Calculated properties

compound; symmetry; theory; static k value; experimental value
orthorhombic iron diselenide; -; r²SCAN; 23; -
Rb2BiSbTe4; P2/m; r2SCAN+rVV10; 42; -
Tl2CdGeTe4; I-42m; r2SCAN+rVV10; 26; -
Hf3Cl10; C2/m; r2SCAN+rVV10; 8; -
Ca3Ta4O12F2; R-3m; HSE06; 115; -
rock-salt sodium fluoride; -; r²SCAN; 5; static permittivity = 5.1 (NaCl structure, single crystal, 298 K)
neodymium tantalate; P2_1; GGA-PBEsol; 34; NdTaO4 (M-type fergusonite, I2/a, C2/c): static permittivity = 18.7 (ceramic, 300 K, infrared reflectivity fit)
bismuthinite (bismuth sulfide); -; r2SCAN+rVV10; 66; static permittivity = 100 (single crystal)
Zr2Br3Cl3; P-62m; r2SCAN+rVV10; 11; -
Na2(BF4)F; I41/amd; r2SCAN+rVV10; 4; -
barium samarium tantalate; R-3; r²SCAN; 40; Ba(Sm0.5Ta0.5)O3 (alloy): static permittivity = 34.3 (ceramic, at 7.7 GHz)
TlAgSe; Pnma; r²SCAN; 44; -
Nd14Ti15O39S12; Cmm2; r²SCAN; 66; -
α-gallium germanium telluride; -; r2SCAN+rVV10; 12; -
quartz-type aluminum arsenate; -; r²SCAN; 5; -
RuAs2O6; P-31m; r²SCAN; 11; -
LiGa(CN2)2; C2/m; r2SCAN+D4; 12; -
CsRb2I6Br; C2/m; r2SCAN+rVV10; 11; -
Bi2TeO6; P2_1/c; r2SCAN+D4; 62; Bi2TeO6 (phase not stated): static permittivity = 56 (ceramic, sintered in oxygen, microwave frequency)
Be2SiS4; I-42m; r²SCAN; 8; -
LiBeF3; P-421c; r2SCAN+rVV10; 3; -
BiAl(BO3)2; C2; r²SCAN; 7; -